DFT results

Q: What does DFT (r2SCAN) give for La2Zn2O5 (Pnma)?
A: The volume is 13.9 Å³ per atom.

Task: estimate the DFT (r2SCAN) result for tetragonal WO3 (P4/ncc).
Answer: volume 13.5 Å³ per atom
Measurements on it find a volume of 13.74 Å³/atom (diffraction).